Task: estimate the GGA-PBE result for Rh2LuAs2 [P4/nmm, no. 129].
Answer: density 9.973 g/cc, average distance from each atom to its closest neighbor 2.571 Å, unit-cell parameter a 4.054 Å, unit-cell edge length c 10.75 Å and average distance from the Lu site to its 16 nearest neighbors 3.238 Å

Task: estimate the mBJ result for TaPb2FeO6 [C2/m, no. 12].
Answer: theoretical band gap 1.7 eV

Task: estimate the PET-OMat-S (machine-learned potential) result for AsBNP [P3m1, no. 156] (remark: doubtful: the cell is unstable against strain in DFT).
Answer: elastic tensor component C11 120.5 GPa, elastic tensor component C12 24.36 GPa, elastic tensor component C13 30.84 GPa, elastic tensor component C33 61.43 GPa and elastic tensor component C44 -11.79 GPa

Q: What does GGA-PBE give for a sheet of YCl3?
A: The enthalpy of formation is -2.4 eV atom⁻¹.

Q: What does DFT-LDA give for hcp Ag [P63/mmc, no. 194] ((11-20)-plane biaxial strain: +1.5%, cell clamped out of plane)?
A: The density of electronic states g(E) within roughly 0.2 eV on either side of the Fermi level is 0.295 states/eV per atom and the ⟨v_F⟩ is 13.05 10⁵ m/s.

Task: estimate the GGA-PBEsol result for IrCaO3 [Cmcm, no. 63].
Answer: unit-cell parameter a 3.174 Å, lattice parameter b 9.682 Å, unit-cell edge length c 7.258 Å, density 8.347 g/cc, average distance from each atom to its closest neighbor 2.063 Å and d_min(O–first shell) 1.966 Å
Experiment gives it a = 3.143, b = 9.857, c = 7.292 Å (on the paper's own axes).

Q: What does HSE06@PBE give for LuKS2 [R-3m, no. 166] ((10-10)-plane biaxial strain: +3%, cell clamped out of plane)?
A: The theoretical E_g^dir is 4.183 eV.

Q: What does r2SCAN meta-GGA give for NiCoAl2 [R3m] (remark: doubtful)?
A: The density of electronic states g(E) within roughly 0.2 eV on either side of the Fermi level is 0.667 states/eV per atom.

Task: estimate the GGA-PBE result for CaC2-type LaC2 (at a pressure of 2 GPa).
Answer: unit-cell parameter a 3.916 Å, unit-cell edge length c 6.543 Å, density 5.394 g/cc, average distance from each atom to its closest neighbor 1.738 Å, d_min(C–first shell) 1.296 Å and longest C bond length in the first coordination shell 1.296 Å
In the lab, LaC2 (CaC2 type, I4/mmm) at ambient pressure shows a density of 5.32 g/cm³. In the lab, LaC2 (body-centred tetragonal, I4/mmm) at ambient pressure shows a = 3.94, c = 6.572 Å.

Q: What does rSCAN give for Pb4SnGe5 [I-4, no. 82]?
A: The density of electronic states g(E) within roughly 0.2 eV on either side of the Fermi level is 0.108 states/eV per atom.

Task: estimate the DFT-LDA result for HfWO4 [P4/mmm].
Answer: density of electronic states g(E) within roughly 0.2 eV on either side of the Fermi level 0.774 states/eV per atom

Q: What does GGA-PBEsol give for TiSn3S6Se2 [Cm] (remark: doubtful: the gap is so narrow that the bands may be crossed or inverted)?
A: The theoretical E_g^dir is 0.207 eV.

Q: What does vdW-DF2 give for KScZr2O6 [Pmm2] (at 6 GPa)?
A: The electron effective mass m* is 1.00 mₑ.

Task: estimate the GGA-PBE result for Zn5C2Te [P-62m, no. 189] ((0001)-plane biaxial strain: -3%, cell clamped out of plane) (remark: without LO-TO splitting).
Answer: highest Γ-point phonon frequency 765 cm⁻¹

Q: What does GGA-PBE give for MgTe3 [P-421m, no. 113] (-3% (001) biaxial strain)?
A: The theoretical band gap is 0.3 eV.

Task: estimate the PET-MAD-S 1.6 (machine-learned potential) result for Zr3GeO8 [Immm, no. 71] (uniaxial strain ∥ [010]: +2%).
Answer: V/N 12 Å³ per atom
In experiments on unstrained Zr3GeO8 (I-42m), the volume is 10.91 Å³/atom (diffraction).

Q: What does HSE06 hybrid DFT give for Au2P3 [C2/m, no. 12] (uniaxial strain ∥ [001]: +3%) (remark: doubtful: so small a gap may close between the k-points)?
A: The theoretical band gap is 0.1 eV.

Task: estimate the GGA-PBEsol result for Ru2NbTa [P4/mmm, no. 123].
Answer: elastic Debye temperature θ_D 351.3 K

Q: What does PBE+D3(BJ) give for AlGaZnO4 [Imma, no. 74] (-2.4% (001) biaxial strain)?
A: The hole effective mass m_h* harmonically averaged over directions is 1.625 mₑ.

Task: estimate the GGA-PBEsol result for AlZrHf2 [Pmm2, no. 25] (+1.6% (010) biaxial strain).
Answer: theoretical band gap 0.0 eV

Q: What does GFN1-xTB (tight binding) give for Si2CGe [R3m, no. 160] (-1.6% (0001) biaxial strain)?
A: The density of electronic states g(E) within roughly 0.2 eV on either side of the Fermi level is 0.154 states/eV per atom, the ⟨v_F⟩ is 4.339 10⁵ m/s, the E_strain is 5.460 meV atom⁻¹ and the ⟨σ_∥⟩ (tension positive) is -3.266 GPa.

Task: estimate the DFT-LDA result for NiPd2CoGe4 [Pm, no. 6] (uniaxial strain ∥ [001]: +0.75%).
Answer: unit-cell parameter a 5.498 Å, lattice parameter b 3.382 Å, unit-cell edge length c 6.043 Å, density 9.177 g/cc, average distance from each atom to its closest neighbor 2.373 Å and d_min(Ni–first shell) 2.396 Å

Task: estimate the MACE-MPA-0 (machine-learned potential) result for SnGeS2 [P4/mmm, no. 123].
Answer: enthalpy of formation -0.3 eV atom⁻¹

Task: estimate the DFT-LDA result for As [Im-3m].
Answer: density of electronic states g(E) within roughly 0.2 eV on either side of the Fermi level 0.542 states/eV per atom, ⟨v_F⟩ 14.42 10⁵ m/s, Voigt–Reuss–Hill shear modulus 33.05 GPa, isotropic Young's modulus in the Voigt–Reuss–Hill (VRH) scheme 89.13 GPa, elastic tensor component C11 136.0 GPa and elastic tensor component C12 78.95 GPa
In the lab, As (R-3m) shows a Young's modulus of 39 GPa.